{"compound": "Al4FeSc2Ge2", "space_group": "I4/mmm", "method": "r²SCAN", "volume [Å^3/atom]": 17}
{"compound": "Pa2CmO6", "space_group": "P-3m1", "method": "r²SCAN", "volume [Å^3/atom]": 14}
{"compound": "SnV4C2Se", "space_group": "P-6m2", "method": "r²SCAN", "volume [Å^3/atom]": 13}
{"compound": "Ga3MgY", "space_group": "I-4m2", "method": "r²SCAN", "volume [Å^3/atom]": 20}
{"compound": "VTeSe", "space_group": "C2/m", "method": "r²SCAN+rVV10", "volume [Å^3/atom]": 24}
{"compound": "Sn3Pt12Co", "space_group": "P4/mmm", "method": "r²SCAN", "volume [Å^3/atom]": 16}
{"compound": "PdSc6Ge2", "space_group": "P-62m", "method": "r²SCAN", "volume [Å^3/atom]": 21}
{"compound": "HgGeAsBr", "space_group": "P3m1", "method": "r²SCAN+rVV10", "volume [Å^3/atom]": 27}
{"compound": "Y4CI5", "space_group": "C2/m", "method": "r²SCAN+rVV10", "volume [Å^3/atom]": 30}
{"compound": "In2ZnPt3Zr3", "space_group": "Amm2", "method": "r²SCAN", "volume [Å^3/atom]": 19}
{"compound": "Bi2IrZr6", "space_group": "P-62m", "method": "r²SCAN", "volume [Å^3/atom]": 23}
{"compound": "Pt4Pd3Nb2", "space_group": "C2/m", "method": "r²SCAN", "volume [Å^3/atom]": 15}
{"compound": "CaGeB2O6", "space_group": "C2/c", "method": "r²SCAN", "volume [Å^3/atom]": 10}
{"compound": "AgZr6O", "space_group": "P-1", "method": "r²SCAN", "volume [Å^3/atom]": 20}
{"compound": "C4H6CuO6", "space_group": "P2_1/c", "expt.": "volume = 9.67 Å³/atom (293 K, diffraction)", "method": "r²SCAN+rVV10", "volume [Å^3/atom]": 9}
{"compound": "C14H19NO3S", "space_group": "P-1", "method": "r²SCAN+rVV10", "volume [Å^3/atom]": 8}
{"compound": "SnPtYLi", "space_group": "F-43m", "method": "r²SCAN", "volume [Å^3/atom]": 19}
{"compound": "La2Au2In3", "space_group": "C2/m", "method": "r²SCAN", "volume [Å^3/atom]": 25}
{"compound": "TlNa3F6", "space_group": "R-3", "method": "r²SCAN", "volume [Å^3/atom]": 15}
{"compound": "Zn3Ni4Ta", "space_group": "P4/mmm", "method": "r²SCAN", "volume [Å^3/atom]": 12}
{"compound": "NaPuC2O6", "space_group": "Pmc2_1", "method": "r²SCAN+U", "volume [Å^3/atom]": 12}
{"compound": "C17H12BrClN2O", "space_group": "P-1", "method": "r²SCAN+rVV10", "volume [Å^3/atom]": 11}
{"compound": "Ba3CO3Cl4", "space_group": "Pnma", "method": "r²SCAN", "volume [Å^3/atom]": 23}
{"compound": "Bi2Pd8P", "space_group": "Immm", "method": "r²SCAN", "volume [Å^3/atom]": 17}
{"compound": "Zn2Ir7Sr3", "space_group": "R-3m", "method": "r²SCAN", "volume [Å^3/atom]": 18}
{"compound": "CuLiRb2Cl4", "space_group": "Fddd", "method": "r²SCAN+rVV10", "volume [Å^3/atom]": 26}
{"compound": "In5Sr", "space_group": "Cmmm", "method": "r²SCAN", "volume [Å^3/atom]": 28}
{"compound": "KTbHgBr6", "space_group": "P-31c", "method": "r²SCAN+rVV10", "volume [Å^3/atom]": 35}
{"compound": "AmTl3S3", "space_group": "P2_1/m", "method": "r²SCAN+rVV10", "volume [Å^3/atom]": 29}
{"compound": "CuYCa2", "space_group": "P4mm", "method": "r²SCAN", "volume [Å^3/atom]": 30}
{"compound": "Pt3Pd2Rh", "space_group": "P4/mmm", "method": "r²SCAN", "volume [Å^3/atom]": 15}
{"compound": "C10H5FN2", "space_group": "P-1", "expt.": "volume = 11.77 Å³/atom (293 K, diffraction)", "method": "r²SCAN+rVV10", "volume [Å^3/atom]": 11}